Computed values

When orthorhombic AlAs₄In₄P in #44 (+3% uniaxial strain along [100]) is calculated with HSEsol, the V/N is 26 Å^3/atom. When rhombohedral Bi₄Rh₄SSe₃ in #146 is calculated with PBEsol (remark: without LO-TO splitting), the highest-frequency Γ mode without LO–TO splitting is 287 1/cm. We ran r2SCAN on rhombohedral Au₂Cu₃ in #166 and found that its density of states within about 0.2 eV of the Fermi energy is 0.284 states/eV per atom, its orientationally averaged unscreened plasma frequency is 6.678 eV, its ab-plane unscreened plasma frequency is 6.667 eV, its ω_p ∥ c is 6.700 eV, its ⟨ρλ⟩ (orientational average) is 10.72 10⁻¹⁶ Ω m² and its in-plane ρ_0 × λ (⊥ c) is 10.58 10⁻¹⁶ Ω m². We ran PBEsol on zinc-blende beryllium sulfide in #216 (at 1.5 GPa) and found that its average electronic part of the relative permittivity is 5.411, its static refractive index n(0) averaged over directions is 2.326 and its birefringence (n_e − n_o) is 0.000. We ran optB86b-vdW on rhombohedral CeRbS₂ in #166 (+2.4% uniaxial strain along [1-100]) and found that its highest spin magnetic moment among all atomic sites is 0.961 μB, its E_strained − E_unstrained is 2.908 meV per atom and its uniaxial stress σ (positive in tension) is 1.449 GPa. We ran PBEsol on B3 beryllium telluride (+2.25% shear strain between [110] and [001]) and found that its lowest q = 0 optical phonon frequency ν_opt (minus sign if imaginary) is 465.3 1/cm, its mean phonon thermal conductivity κ_ph at a temperature of 300 K is 83.41 W/mK and its κ_l,avg (300 K, no isotope scattering) is 169.3 W/mK. We ran SevenNet-l3i5 (machine-learned potential) on tetragonal Cs₂F₅OSb in #107 and found that its E_form is -2.5 eV/atom. Experiment gives ZrTiSe4 (P2/m) a volume of 23.13 Å³/atom (diffraction). When ZrTiSe4 in P-1 is calculated with HISS, the V/N is 23 Å^3/atom.